monoclinic Al1 In1 O3 (Cm, no. 8) by DFT (PBEsol) -> ΔHf -2.19 eV atom⁻¹
monoclinic Pb1 Si3 Sn6 (Cm, no. 8) by PBEsol+D3(BJ) -> density of states N(E) averaged over approximately EF ± 0.2 eV 0.045 states/eV per atom
monoclinic Ge2 Ir1 Pt7 Si6 (Pm, no. 6) by r2SCAN meta-GGA -> average volume per atom 15.3 Å³ per atom
tetragonal Co10 La4 P10 Pr1 (I4/mmm, no. 139) by DFT (PBE) -> ΔHf -1.01 eV atom⁻¹
hexagonal As3 Fe1 Na1 O9 (P-6c2, no. 188) by PBE+U -> average volume per atom 15.3 Å³ per atom
Co2GaAl (P4/mmm), -0.8% biaxial strain in the (100) plane by DFT (PBE) -> average volume per atom 11.7 Å³ per atom
orthorhombic B1 Ga2 P3 (Imm2, no. 44), at p = 20 GPa by DFT (PBEsol) (remark: doubtful) -> me* 0.28 m_0
Ba2ZrTiO6 (Fm-3m) by DFT-LDA -> me* 0.60 m_0
monoclinic O3 W1 (P21/c, no. 14) by TPSS (remark: doubtful) -> ΔHf -2.08 eV atom⁻¹ [experiment: O3 W1 (monoclinic, P21/c): formation enthalpy = -842.7 kJ/mol (298 K)]
trigonal Ga8 S1 Se7 (P3m1, no. 156), -1% isotropic strain within the (0001) plane by PBE+D3(BJ) -> relative change in the (0001) interplanar spacing 0.613 %
trigonal Se (P3221), -1.6% uniaxial strain along [11-20] by PBE+D4 -> calculated lowest direct band-gap energy E_dir 0.428 eV [experiment: unstrained Se (P3221): smallest direct gap = 1.95 eV (at an unstated temperature)]
TiSiC2 (Cm), on the lattice of HfSiC2 by DFT (PBEsol) -> mean NN distance 2.005 angstrom, average nearest-neighbor distance at the 4-coordinate Ti site 2.084 angstrom
orthorhombic As1 Bi1 Cd5 P2 Zn1 (Amm2, no. 38) by PET-MAD-S 1.6 (machine-learned potential) -> average volume per atom 25.6 Å³ per atom
monoclinic Al1 B2 In1 N4 (Pm, no. 6), +3% isotropic strain within the (010) plane by r2SCAN meta-GGA -> elastic strain energy 24.83 meV atom⁻¹, mean in-plane stress σ∥ (positive = tensile) 12.51 GPa
monoclinic Ag1 Cu1 Ni1 Pd1 (Cm, no. 8) by SevenNet-l3i5 (machine-learned potential) -> ΔHf 0.10 eV atom⁻¹
orthorhombic Mo1 N6 Ti3 V2 (Pmm2, no. 25), at the lattice parameters of ZrTi3V2N6 by DFT (PBEsol) -> calculated E_gap 0.00 eV